Simulation summary

Formula & Space group & System & Theory & Calculated band-gap energy [eV] & measured \\
\hline
orthorhombic silver zinc tin sulfide (Ag2ZnSnS4) & Ama2 & - & hybrid DFT (HSE06) & 1.07 & - \\
orthorhombic TaYN2O & Pmc21 & at 10 GPa & hybrid DFT (HSE06) & 3.13 & TaYN2O (alloy, Pnma) at ambient pressure: band gap 2.1 eV (diffuse reflectance) \\
rhombohedral HfMg2SbO6 & R3 & - & DFT (PBEsol) & 0.00 & - \\
cubic Co5Ti & F-43m & - & DFT (LDA) & 0.00 & - \\
trigonal Hg2PbTe3 & P-3m1 & at 1 GPa & hybrid DFT (HSE06) & 0.00 & - \\
Zr3Ga3Al2 & Pmmm & +0.75% biaxial strain in the (100) plane & r²SCAN-L & 0.00 & - \\
ZnAl4As4S & R3m & -3.6% biaxial strain in the (0001) plane & DFT (PBEsol) & 0.91 & - \\
UV2 & Fd-3m & - & PBEsol+SOC & 0.00 & - \\
triclinic C10H12N4O5S & P1 & - & HISS & 4.65 & - \\
monoclinic C7H3F2As & P21/m & - & HSE06+D3 & 3.06 & - \\
CsNa2As & Fm-3m & - & hybrid DFT (HSE06) & 1.19 & - \\
orthorhombic Zn6NbZr & Cmmm & P4/mmm order & HISS & 0.00 & - \\
Rb2Li2ZrSe4 & C222 & - & DFT (r2SCAN) & 2.79 & - \\
tetragonal zinc metatitanate (ZnTiO3) & I4/mcm & - & r²SCANh & 2.95 & ZnTiO3 (R-3): band gap 3.06 eV \\
monoclinic CCl3F3Si & C2/m & +2.4% uniaxial strain along [100] & r²SCAN+D3(BJ) & 6.86 & - \\
trigonal Gd2CN2O2 & P-3m1 & - & DFT (PBEsol) & 2.83 & - \\
triclinic GaAl3P4S12Se4 & P1 & - & rVV10 & 2.00 & - \\
cubic lanthanum diphosphide (LaP2) & Fm-3m & - & DFT (PBEsol) & 0.00 & - \\
Ta3PdAu2Zn6 & Cmmm & - & optB86b-vdW & 0.00 & - \\
MgCdSe2 & Cm & - & hybrid DFT (HSE06) & 2.45 & - \\
monoclinic In3Pd4Co & P2/m & +0.8% biaxial strain in the (001) plane & hybrid DFT (HSE06) & 0.00 & - \\
tetragonal Zn2GePbAs4 & I-42m & - & hybrid DFT (HSE06) & 0.00 & - \\
tetragonal BiIn4Se3 & I4/mmm & on the lattice of In4BiTe3 & hybrid DFT (HSE06) & 0.00 & - \\
PbGe2SSe2 & Imm2 & at 2 GPa & DFT (r2SCAN) & 0.27 & - \\
monoclinic Bi2S3O10 & C2/c & - & PBEsol+D3(BJ) & 3.29 & - \\
triclinic Al4Na4As3P & P1 & - & DFT (LDA) & 0.30 & - \\
tetragonal PtPd2Yb & P4/mmm & - & hybrid DFT (HSE06) & 0.00 & - \\
tetragonal ZnLi2GeTe4 & I-42m & - & DFT (LDA) & 0.41 & - \\
orthorhombic Br3F & Cmc21 & - & rev-vdW-DF2 & 1.19 & - \\
orthorhombic In2AlN3 & Cmc21 & - & DFT (LDA) & 0.98 & - \\
tetragonal PSeO & I4/mmm & - & PBEsol+D3(BJ) & 0.00 & - \\
tetragonal Mn8Ir & I4/mmm & on the lattice of IrNi8 & AM05 & 0.00 & - \\